FeCo2Ni4Au (Pmm2) by MACE-MPA-0 (machine-learned potential) -> bulk modulus 188 GPa
SnSi5 (Imm2), at 1 GPa by MACE-MPA-0 (machine-learned potential) (remark: without LO-TO splitting) -> top optical phonon 432 cm-1
wurtzite GaN (P6_3mc), [1-100] axis strained uniaxially by +2.4% by Stillinger-Weber (force field) (remark: without LO-TO splitting) -> top optical phonon 859 cm-1; vs measured: unstrained GaN (P63mc): highest zone-centre phonon = 692 cm⁻¹ (300 K, inelastic x-ray scattering)
CdAlS2Cl (P2/m), at 3 GPa by PBEsol+D3(BJ) -> hole mass (harmonic mean over directions) 0.966 m_e
Cd4ZnS3Se2 (R3m) by DFT (r2SCAN) -> volume 25.6 Å³/atom
K2S3 (Cmc2_1), under biaxial strain of +1.5% in the (001) plane by r2SCAN+D3(BJ)-ATM -> lowest optical phonon at the zone centre (negative if imaginary) 63.44 cm⁻¹, mean electronic relative permittivity 3.774, long-wavelength refractive index (mean over directions) 1.943
SnCdS2 (P4/mmm) by PBEsol+SOC -> density of states within about 0.2 eV of the Fermi level 0.195 states/eV per atom, mean Fermi velocity 6.425 10⁵ m/s
LaBiAl2O6 (R32) by DFT (PBEsol) -> lattice constant a 5.356 Å, lattice constant c 13.00 Å, density 7.681 g/cm³, mean distance to the nearest neighbour 2.007 Å
Ga3AlN4 (P3m1), [0001] axis strained uniaxially by +2% by DFT (PBEsol) -> volume 11.6 Å³/atom
GeHf2N4 (Pm) by DFT (PBE) -> computed smallest direct gap 1.399 eV
NaHZnP2O7 (P-1), -1.5% uniaxial strain along [100] by DFT (PBE) -> volume 11.3 Å³/atom; vs measured: unstrained NaHZnP2O7 (P-1): volume = 10.75 Å³/atom (diffraction)
CsLiSO (P3m1) by DFT (PBE) (remark: doubtful) -> hole mass (harmonic mean over directions) 5.558 m_e
SnGeO4 (Cmmm) by TPSS -> volume 11.0 Å³/atom
Mo6AgPt (Pm-3) by DFT (PBEsol) -> volume 15.3 Å³/atom
BaSrBi (Imm2), under biaxial strain of -2.4% in the (100) plane by DFT (PBE) -> longest distance from Bi to its first shell of neighbours 3.791 Å, strain normal to the (100) plane 1.331 %
Pb4Zn2SeTe5 (Pm) by DFT (PBEsol) (remark: doubtful: it includes the strain energy of another functional's geometry) -> energy of formation -0.27 eV/atom